DFT results

- Mo4Zn3Li2N8 [P-3m1], temperature: 300: Boltzmann equation in PET-MAD, on a structure that the potential relaxed and DFT didn't proportion of lattice thermal conductivity due to interband phonon tunnelling at 300 K (Boltzmann transport, machine-learned interatomic potential) 1 %, four-phonon scattering rate normalized to the total rate for heat-carrying phonons at 300 K (BTE with MLP force constants) 9 %, phonon mean free path at 50% cumulative lattice thermal conductivity at 300 K (BTE, machine-learning potential) 28.3 nm, κL along a at 300 K (MLIP, BTE) 34.10 W m-1 K-1, bb component of the lattice thermal conductivity tensor at 300 K (BTE with MLIP force constants) 34.10 W m-1 K-1, MLIP-based BTE lattice thermal conductivity along c at 300 K 3.12 W m-1 K-1
- rock-salt PbTe: PET-MAD, in a cluster expansion on structures that the potential relaxed and DFT didn't fraction of antisite defects at 1000 K (ML potential cluster expansion) 0.0 %
- LiZn3 [P63/mmc]: PBEsol, quasi-harmonic to first order αL (directional mean, 300 K, PBEsol) 25.9 ppm/K, GGA-PBEsol mean Grüneisen coefficient at 300 K 1.84
- LaSrLiCl6 [P3]: r²SCAN+rVV10 low-frequency dielectric constant 13.1
- CuRbF6 [R-3]: r²SCAN ω_max(Γ) without LO-TO splitting 658 1/cm, Raman shift of the most intense peak 563 1/cm, differential Raman cross-section per unit volume of the most intense peak above 50 cm⁻¹ 2243.0 10⁻⁹ per cm and steradian, Raman efficiency summed over all non-longitudinal modes above 50 cm⁻¹ 4493.3 10⁻⁹ per cm and steradian, Raman peak area ratio A_strongest/A_total for non-LO modes above 50 cm⁻¹ 50 %
- rock-salt NaBr [Fm-3m]: r²SCAN atomic volume 26.3 Å³/atom [measured: volume 26.65 Å³/atom (305 K, diffraction)]
- LuHBr2 [R3m]: r²SCAN+rVV10 atomic volume 20.9 Å³/atom
- zinc-blende GaN [F-43m], temperature: 300, bands: hse06, carriers: electrons, doping: 19: strained cells' stresses (r²SCAN) P-wave modulus (AMSET input) 347 GPa
- MoTa2H2 [I-4m2]: r²SCAN atomic volume 11.4 Å³/atom
- NbBeB [P-6m2]: r²SCAN phonon-limited resistivity at 300 K along the most conductive direction (r2SCAN) 14.94 μΩ·cm, resistivity anisotropy ρ_max/ρ_min (r2SCAN) 1.06, electrical resistivity due to phonon scattering at 77 K, calculated with Ziman's formula and the r2SCAN functional 1.14 μΩ·cm, temperature coefficient of the phonon-limited resistivity at 300 K 0.49 % per K, Drude relaxation time at 300 K (r2SCAN) 84.0 fs, intraband plasma energy at the r2SCAN level 1.94 eV
- SrTl2O2 [R-3m]: r²SCAN+rVV10 atomic volume 20.5 Å³/atom
- SiB4P3 [P-43m]: anisotropic Eliashberg theory in PBEsol superconducting transition temperature from anisotropic Eliashberg theory 4.1 K
- epsilon-GaSe, carriers: electrons: a thermal average over PBEsol's bands (fitted to HSE06's) conduction-band conductivity mass m*σ based on HSE06 band energies 0.233 m0
- PdSrN [P42/mmc]: PBEsol logarithmic average phonon frequency ω_log 23.7 meV, λ × mean-squared phonon energy 153 meV²
- CuLuPbSe3 [Cmcm]: HSE06 calculated lowest direct bandgap 2.15 eV, volumetric mass density 7.97 g/cm³, decomposition energy (negative if stable) 1 meV atom⁻¹ [measured: CuLuPbSe3 (orthorhombic): density 8.09 g/cm³ (calculated from X-ray cell)]
- LuAgCs2I6 [Fm-3m]: r²SCAN+rVV10 formation energy -1.40 eV atom⁻¹
- sulvanite-type VCu3Te4, temperature: 300, carriers: electrons, doping: 19: r²SCAN electron DP constant 1.3 eV, AMSET input high-frequency relative permittivity 10.1, static dielectric constant εs (AMSET input) 10.9, effective PO phonon energy ħω_PO 13 meV, P-wave modulus (AMSET input) 61 GPa
- YO4I [Pca21]: HSE06 calculated lowest direct bandgap 4.20 eV, calculated band gap with SOC 3.99 eV
- CaRb2S2 [Ibam]: r²SCAN+rVV10 atomic volume 34.0 Å³/atom
- SnKH3 [Cm]: HSE06 calculated band-gap energy 2.77 eV
- Pr3AgLi2Cl12 [P-6], temperature: 300: PET-OMat, anharmonic (SCPH), static frequency at 300 K, on a structure that the potential relaxed and DFT didn't static ω(Γ) of the lowest optical branch at T = 300 K (SCPH, MLIP) -20 1/cm
- SrSiP2 [I-42d]: r²SCAN formation energy -0.83 eV atom⁻¹
- Nb2Be2O5 [R3m]: r²SCAN atomic volume 10.2 Å³/atom
- CuLi3S2 [Ibam]: r²SCAN+D4 calculated band-gap energy 2.20 eV